Computed values

r2SCAN gives a (210)-oriented ScRhGa₃ surface (Pm3̄m, no. 221) a surface energy of 1.4 J/m2. Measurements on Cu3V2O8 (phase not stated) find a bulk modulus of 52 GPa. r2SCAN+U predicts that pseudolyonsite (Cu₃V₂O₈) has a bulk modulus of 84 GPa. r2SCAN+rVV10 predicts that Na₂Mg₃F₈ (C2/m, no. 12) has a net magnetic moment of 0.0 μB/atom. r2SCAN+rVV10 gives Y₂CoSi₂ (C2/m, no. 12) a formation energy of -0.8 eV/atom. Meep, on r2SCAN gives PrPd₂Ga₃ (P6/mmm, no. 191) a wire-grid extinction ratio at 365 nm of 24.8 dB and a wire-grid transmittance at 365 nm of 65 %. QSGW with the vertex gives AgHgTeF (Pmma) a band gap by QSGW with the vertex of 1.27 eV and a least direct gap by QSGW with the vertex of 1.27 eV. r2SCAN's bands fitted to HSE06's (with spin-orbit coupling) predicts that Cu2CdGeSe3S (Cm) has a band gap of the bands used, in HSE06 with spin-orbit coupling of 1.03 eV. harmonic phonons in HSE06 (with PBEsol+U's Born charges) gives Ca₂CuO₃ (Immm, no. 71) a root-mean-square displacement of O along one axis at 298 K by HSE06 of 0.085 Å and a mean frequency of O's phonons by HSE06 of 375 cm⁻¹. In experiments on ZnSb (Pbca), the band gap is 0.5 eV (orthorhombic, indirect). HSE06 predicts that orthorhombic ZnSb (Pbca, no. 61) has a calculated band gap of 0.6 eV. r2SCAN gives the point defect Vac_N× in Ta₄Co₂N (Fd3̄m, no. 227) an energy of a vacancy of the most electronegative element of 4.18 eV and a change of the net moment by a vacancy of 0.44 μB. r2SCAN predicts that a (11̄1)-oriented Hf₃SnO₈ surface (P1, no. 1) has a surface energy of 1.5 J/m2. r2SCAN gives MgZnSe₂ (P4̄m2, no. 115) a density of 4.19 g/cm³ and an energy above competing phases of 19 meV/atom. Experiment gives TiAsTe (Immm) a volume of 20.00 Å³/atom (153 K, diffraction). r2SCAN+rVV10 gives TiAsTe (Immm, no. 71) a volume of 20 Å³/atom. PBEsol gives Ga₂BiSb (I4̄2d, no. 122) a density of 6.49 g/cm³, an energy above competing phases of 30 meV/atom and a states at Fermi level of 0.03 per eV per atom. HSE06 gives CsZnAuSe₂ (Cmme, no. 67) a calculated band gap of 2.7 eV. r2SCAN+rVV10 gives Na2Pt(OH)6 (P-3) a density of 4.37 g/cm³, an energy above competing phases of -34 meV/atom and a cohesive energy of 3.86 eV/atom.